Calculated properties

crystal	space group	method	result	lab value
V2Mo2O11	P1	HSE	calculated minimum direct band gap 2.88 eV	-
AlIrTeO6	P42nm	HSE	calculated minimum direct band gap 1.98 eV; volumetric mass density 7.93 g/cc	-
CeInNSe2	R-3m	HSE	calculated minimum direct band gap 1.87 eV	-
AgAlSi2P4	I-42m	HSE06+D3	calculated minimum direct band gap 1.42 eV; calculated Eg^SOC 1.35 eV; volumetric mass density 3.47 g/cc; energy relative to the most stable decomposition products 77 meV/atom	-
Na2LiSi3	C2/c	HSE	calculated minimum direct band gap 1.34 eV	-
AuInO2	R-3m	HSE	calculated minimum direct band gap 2.52 eV; calculated Eg^SOC 0.96 eV	-
wurtzite-kesterite Ag2ZnSiS4	-	HSE	calculated minimum direct band gap 3.07 eV	optical gap 3.28 eV
Ga2Ge2S7	Cmc2_1	HSE	calculated minimum direct band gap 3.27 eV	-
Li2CuBi	F-43m	HSE	calculated minimum direct band gap 0.17 eV	-
Al2(CN2)3	R-3c	HSE	calculated minimum direct band gap 4.25 eV; volumetric mass density 2.46 g/cc; energy relative to the most stable decomposition products 134 meV/atom	-
Bi2GeTe4	R-3m	HSE	calculated minimum direct band gap 1.03 eV	band gap 0.2 eV
PbHfO3	R-3	HSE	calculated minimum direct band gap 4.85 eV; volumetric mass density 7.37 g/cc; energy relative to the most stable decomposition products 35 meV/atom	PbHfO3 (perovskite, Pbam): band gap 3.4 eV (optical measurement)
LiBiTe2	R-3m	HSE	calculated minimum direct band gap 1.61 eV	-
Tl4In4(BH4)I7	Pm	r2SCAN+rVV10	calculated minimum direct band gap 1.96 eV	-
RbAsP2O7	C2	HSE	calculated minimum direct band gap 6.30 eV; calculated Eg^SOC 6.23 eV	-
MgBeSiS4	I-4	HSE	calculated minimum direct band gap 4.34 eV	-
RuPo2	Pnnm	HSE	calculated minimum direct band gap 0.97 eV	-
In2Ta4O11	R-3c	HSE	calculated minimum direct band gap 2.02 eV	-
InGa2As3	I-4m2	HSE	calculated minimum direct band gap 0.91 eV	-
BeSe	P6_3/mmc	HSE	calculated minimum direct band gap 3.27 eV; calculated Eg^SOC 1.04 eV	BeSe (adamantine, F-43m): band gap 4.3 eV (300 K); BeSe (zincblende, F-43m): smallest direct gap 5.5 eV (direct gap at zone centre)
CaOs3PtSb12	R-3	HSE	calculated minimum direct band gap 0.64 eV	-
SnMoO4	Cmmm	HSE	calculated minimum direct band gap 1.38 eV	-
NaCuS	R3m	HSE06+D3	calculated minimum direct band gap 1.44 eV; volumetric mass density 3.57 g/cc; energy relative to the most stable decomposition products 156 meV/atom	-
PtSe2	Fd-3m	HSE	calculated minimum direct band gap 1.60 eV; volumetric mass density 8.21 g/cc; energy relative to the most stable decomposition products -129 meV/atom	PtSe2 (P-3m1): density 9.53 g/cm³